Crystal  Space group  Case  Theory  Formation energy [eV/atom]  experiment
Ho2PoS2  Immm  -  r2SCAN+rVV10  -2.04  -
La₂₄MgAl₇O₄₈  Cm, no. 8  -  DFT-HSE06  -3.42  -
wakefieldite-(Nd) (NdVO₄)  -  -  DFT-r2SCAN  -3.25  -
Rb4SeS  P4/mmm  -  r2SCAN+rVV10  -1.24  -
La₈V₇WO₃₂  P1, no. 1  -  DFT-HSE06  -3.08  -
K₂SiP₂  Ibam, no. 72  -  DFT-HSE06  -0.55  -
RbScCl₃  P6₃/mmc, no. 194  -  r2SCAN+rVV10  -2.32  -
ErCoSi  Pnma, no. 62  -  DFT-r2SCAN  -0.71  -
ZrSe₅  Cmcm, no. 63  -  r2SCAN+D4  -0.79  -
Cu₂ZnSiO₄  Pmn2₁, no. 31  spin-paired calculation  DFT-r2SCAN  -1.60  -
InSbS₄  P2/m, no. 10  -  optB86b-vdW  -0.30  -
InGa₃N₄  Cm, no. 8  -  DFT-HSE06  -0.35  -
Ag₂CdSiTe₄  I4̄, no. 82  -  DFT-r2SCAN  -0.23  -
ZnC4O4N6H10Cl2  P21/c  -  HSE06+D3  -0.71  -
SrZrN₂  R3̄m, no. 166  -  DFT-r2SCAN  -1.56  -
Pb3TiO5  P1  -  DFT-r2SCAN  -1.83  -
In₂GeTe  R3̄m, no. 166  -  r2SCAN+rVV10  -0.08  -
La₅ZnTe₄  I4/m, no. 87  -  r2SCAN+rVV10  -1.53  -
Er2C2Se  C2/c  -  DFT-r2SCAN  -1.11  -
MnP-type IrSi  Pnma, no. 62  -  r2SCAN+rVV10  -0.72  formation enthalpy = -129 kJ/mol, or -0.667 eV per atom
Li₃Cr₂VO₆  C2/m, no. 12  -  r2SCAN+U  -2.43  -
Hg7Cd24GeSe32  P-43m  no spin  r2SCAN+rVV10  -0.59  -
RbLaMnWO₆  P2₁, no. 4  -  r2SCAN+U  -2.68  -
Ba2CaOsO6  Fm-3m  -  DFT-r2SCAN  -2.53  -
GdMgNi4  F-43m  -  DFT-r2SCAN  -0.31  -
ThPd₅Al₂  I4/mmm, no. 139  -  DFT-r2SCAN  -0.93  -
Ba₃Ni  Cmmm, no. 65  -  DFT-r2SCAN  0.08  -
Al₂₈C₂₁P  R3, no. 146  spin-paired calculation  DFT-r2SCAN  -0.07  -
ZnHfO₃  R3̄c, no. 167  -  DFT-r2SCAN  -2.86  -
D019 Ti3Ga  P63/mmc  -  DFT-r2SCAN  -0.35  -
LaMg₃Al₈  P3m1, no. 156  -  DFT-r2SCAN  -0.14  -
Ga3O3(AsO4)  R3m  -  DFT-r2SCAN  -1.81  -